Q: What does LAK give for ordered MgZnSi0.5Ge0.5O4 in Imm2, no. 44 (remark: doubtful: it includes the strain energy of another functional's geometry)?
A: The mixing energy relative to MgZnSiO4 and MgZnGeO4 in the Imma structure is 5.239 meV/atom.

Task: estimate the r2SCAN+D3(BJ) result for a (100) slab of InAl2As2Sb in Imm2, no. 44 (t_film = 8.4 Å) (remark: doubtful: it includes the strain energy of another functional's geometry).
Answer: E_surf 0.75 J m-2

Task: estimate the HSE06 result for the (010) surface of TiO2 in Pnma (5.5 Å film).
Answer: CBM depth below vacuum 3.74 eV
Experiment gives TiO2 (phase not stated) an electron affinity of 4.2 eV (approximate, solar cell photoanode).

Task: estimate the PBE result for a neutral vacant Te site (VTe) (site 1 of 2) in ordered ZnS0.25Se0.25Te0.5 in P3m1, no. 156 (32-atom supercell, referenced to the pure elements).
Answer: ΔE_f 2.72 eV

Q: What does PBEsol give for neutral Ga on the As site (GaAs) in Ga3AsBi2 in Cm, no. 8 (30-atom supercell, referenced to the pure elements)?
A: The ΔE_f is 1.10 eV.

Q: What does PBEsol give for a (100) slab of rutile vanadium(IV) oxide in P42/mnm, no. 136 (t_film = 6.8 Å)?
A: The mean distance to the closest neighbouring atom is 1.824 Å, the height difference between the highest and lowest nuclei in the film is 6.474 Å and the closest atom–atom distance is 1.773 Å.

Q: What does PBEsol give for a (110) slab of Na-Cd-Pb compound Na2CdPb in F-43m, no. 216 (t_film = 8.0 Å) (remark: doubtful: it includes the strain energy of another functional's geometry)?
A: The E_surf is 0.43 J m-2.

Q: What does LDA give for a (10-10) slab of Ba-Cu compound BaCu in P63/mmc, no. 194 (t_film = 3.9 Å)?
A: The work function is 1.67 eV.
Measurements on BaCu (P63/mmc) find a work function of 2.5 eV.

Task: estimate the PBE+D3(BJ) result for a neutral Ga vacancy (site 2 of 2) in In2Ga2Se3Te in P3m1 (under -3% of biaxial strain in the (0001) plane (on the ordered crystal's own axes), 32-atom cell).
Answer: calculated E_gap (HOMO-LUMO) 0.000 eV and calculated largest energy gap near the Fermi level 0.333 eV

Q: What does PBE give for Cu incorporated on the Mg sublattice (CuMg) in ordered Mg0.5Zn0.5O in P-4m2, no. 115 (1-in-8 doping, with +2% equibiaxial strain parallel to (001))?
A: The net μ_spin per cell is 1 μ_B and the largest atomic spin magnetic moment is 0.578 μ_B.

Task: estimate the PBE result for FeCo2NiB2 (iron cobalt nickel boride) in Cm, no. 8 (remark: doubtful: it includes the strain energy of another functional's geometry).
Answer: mixing energy relative to Fe3NiB2 and Co3NiB2 in the Fmm2 structure 5.699 meV/atom

Q: What does rev-vdW-DF2 give for MgPb3O4 (magnesium lead oxide) in I4mm, no. 107 (remark: doubtful: the cell and its end members may not have kept one structure)?
A: The mixing energy relative to PbO and MgO in the P4/nmm structure is 34.23 meV/atom.